Simulation summary

Zr4SSe6Te [No. 156]
functional: r2SCAN+D3(BJ)
density: 5.355 g/cm³
mean distance to the nearest neighbour: 2.685 Å
lattice constant a: 3.792 Å
lattice constant c: 24.87 Å
mean distance from the Zr site to its 6 nearest neighbours: 2.700 Å

C3H6MoN2O6 [P21/m], at 4.5 GPa
functional: r2SCAN+rVV10
density: 2.744 g/cm³
mean distance to the nearest neighbour: 1.217 Å
shortest distance from H to its first shell of neighbours: 0.978 Å
longest distance from H to its first shell of neighbours: 1.077 Å
change in volume: -14.86 %

SnAg2Rb2Se4 [No. 21]
functional: HSE
density: 4.628 g/cm³
mean distance to the nearest neighbour: 2.827 Å
lattice constant a: 6.543 Å
lattice constant b: 13.88 Å
lattice constant c: 6.489 Å
mean distance from the Sn site to its 4 nearest neighbours: 2.538 Å

HfPb2O4 [No. 139]
functional: HSE
density: 10.14 g/cm³
mean distance to the nearest neighbour: 2.152 Å
lattice constant a: 4.101 Å
lattice constant c: 12.80 Å
mean distance from the Pb site to its 9 nearest neighbours: 2.808 Å

Cl [Cmce]
functional: rev-vdW-DF2
density: 2.303 g/cm³
mean distance to the nearest neighbour: 2.039 Å
lattice constant a: 6.325 Å
lattice constant b: 4.019 Å
lattice constant c: 8.044 Å
mean distance from the Cl site to its first shell of neighbours: 2.039 Å
expt.: density = 2030 kg/m³ (orthorhombic), a = 6.24, b = 4.48, c = 8.26 Å (113 K, diffraction, on the paper's own axes)

LiSb3O4F2 [No. 38]
functional: HSE
remark: doubtful: two programs disagree under PBEsol
density: 4.901 g/cm³
lattice constant c: 12.04 Å
mean distance from the F site to its first shell of neighbours: 3.518 Å

ZnCo2Sc3 [No. 123], spins alternating (110) planes
functional: GGA-PBEsol
density: 5.607 g/cm³
mean distance to the nearest neighbour: 2.692 Å

Pd2SbTe3 [No. 164]
functional: r²SCAN
density: 8.060 g/cm³
mean distance to the nearest neighbour: 2.699 Å
lattice constant a: 8.152 Å
lattice constant c: 5.136 Å
mean distance from the Sb site to its 3 nearest neighbours: 2.764 Å